Calculated properties

As measured, NiFe (alloy, Fm-3m) has a saturation moment per atom of 1.64 μB (magnetic induction).
Task: estimate the PBEsol result for NiFe [P-6m2, No. 187].
Answer: magnetic moment per atom 1.53 μ_B/atom

Q: What does PBE give for the (10-10) facet of TaNbC2 [R-3m, No. 166] (thickness t = 3.7 Å)?
A: The surface energy σ is 2.74 J/m2.

Q: What does PBEsol give for the (100) facet of epsilon-Au3In (thickness t = 4.7 Å)?
A: The density of states within about 0.2 eV of the Fermi energy is 0.356 states/eV per atom.

Task: estimate the HSE06 result for the (010) facet of SnGe2Te3 [Cm, No. 8] (thickness t = 8.6 Å).
Answer: ionization energy 5.04 eV

In the lab, V2O3 (R-3c) shows a work function of 4.9 eV (average for clean surface).
Task: estimate the PBEsol result for the (0001) facet of corundum V2O3 (thickness t = 9.5 Å).
Answer: WF 3.32 eV

Q: What does PBEsol give for the (11-20) facet of In2AlNP2 [P3m1, No. 156] (thickness t = 7.7 Å)?
A: The ionization energy is 5.38 eV.

Task: estimate the LDA result for a neutral gallium-on-aluminum antisite (Ga_Al) (site 5 of 5) in Ga3Al5As8 [P3m1, No. 156] (48-atom supercell, referenced to the pure elements) (remark: doubtful: it includes the strain energy of another functional's geometry).
Answer: defect formation energy 0.37 eV

Q: What does PBE give for a (110) slab of Co (roughly 9 angstroms thick)?
A: The magnetic moment per atom is 1.68 μ_B/atom.

Q: What does MACE-MPA-0 (machine-learned potential) give for TaNb5N6 [P-62m, No. 189]?
A: The Voigt–Reuss–Hill shear modulus is 176.3 GPa, the Hill-averaged Young's modulus is 462.0 GPa, the second-order elastic constant C11 is 659.4 GPa, the second-order elastic constant C12 is 278.1 GPa, the second-order elastic constant C13 is 248.2 GPa and the second-order elastic constant C33 is 798.4 GPa.

Task: estimate the PBE result for the (100) facet of Y3Al2 [P42/mnm, No. 136] (thickness t = 8.2 Å).
Answer: WF 3.25 eV

Q: What does r2SCAN give for a neutral silicon-on-chromium antisite (Si_Cr) in a sheet of CrSiTe3 (30-atom simulation cell) (remark: doubtful: the moment doesn't fit the electron count, so bands are partly filled on this k-mesh)?
A: The calculated gap between the highest occupied and lowest unoccupied levels is 0.000 eV.

Task: estimate the PBE result for an atomically thin sheet of WMoO6 [Pm, No. 6] (2-layer slab).
Answer: calculated bandgap 0.57 eV

In the lab, Cs2PtCl6 (Fm-3m) shows a density of 4.197 g/cm³ and a = 10.19 Å (cubic, powder X-ray diffraction).
Task: estimate the r2SCAN result for vacancy-ordered double perovskite Cs2PtCl6 [Fm-3m].
Answer: calculated density 4.050 g cm⁻³, mean NN distance 2.634 Å, cell parameter a 10.34 Å and average Cl nearest-neighbor distance 2.340 Å

Task: estimate the PBEsol result for the (100) facet of Mg5Se2Te3 [C2/m, No. 12] (thickness t = 4.6 Å).
Answer: CBM depth below vacuum 4.16 eV

Q: What does PBE give for a mercury-for-gallium substitution (Hg_Ga) (12-fold site) in In2AlGa5 [Fmmm, No. 69] (with 10% mercury)?
A: The density of states within about 0.4 eV of the Fermi energy is 0.408 states/eV per atom.

Task: estimate the PBEsol result for the (100) facet of CaAgNiP2 [I-4m2, No. 119] (thickness t = 4.0 Å).
Answer: surface energy σ 0.90 J/m2

Q: What does PBE give for the (10-10) facet of PtPb [P63/mmc, No. 194] (thickness t = 14.9 Å)?
A: The density of states within about 0.2 eV of the Fermi energy is 0.553 states/eV per atom.

Q: What does PBEsol give for LiAgTa2Te6 [C2/m] (remark: doubtful)?
A: The density of states within about 0.2 eV of the Fermi energy is 0.162 states/eV per atom.

Q: What does PBEsol give for a neutral Ga interstitial in Ga2AlP3 [Imm2] (30-atom cell)?
A: The maximum displacement of a host atom from its unrelaxed position is 0.244 Å.

Q: What does PBE give for an atomically thin sheet of 2H-TaS2 [P63/mmc, No. 194] (1 ML)?
A: The density of states within about 0.2 eV of the Fermi energy is 0.754 states/eV per atom.

Task: estimate the PBE result for the (010) facet of Na2ZnGeO4 [C2/m, No. 12] (thickness t = 7.6 Å).
Answer: mean NN distance 1.994 Å, separation of the film's two opposite outermost atomic planes 6.824 Å and shortest interatomic distance d_min 1.738 Å

When MgTa2O6 (P42/mnm) is measured, the optical gap is 4.28 eV (at an unstated temperature, from the absorption edge in transmission, on a single crystal).
Task: estimate the PBEsol result for the (100) surface of MgTa2O6 [P42/mnm] (4.7 Å film).
Answer: calculated minimum vertical band gap 3.380 eV

Q: What does LDA give for a cesium-for-potassium substitution (Cs_K) in K3B2Nb3O12 [P31m, No. 157] (1-in-6 replacement)?
A: The calculated width of the largest electronic gap close to E_F is 2.401 eV and the calculated gap between the highest occupied and lowest unoccupied levels is 2.401 eV.

Q: What does r2SCAN give for the (110) facet of ThCoGa4 [Cmcm, No. 63] (thickness t = 8.0 Å)?
A: The mean NN distance is 2.519 Å, the separation of the film's two opposite outermost atomic planes is 6.809 Å and the shortest interatomic distance d_min is 2.368 Å.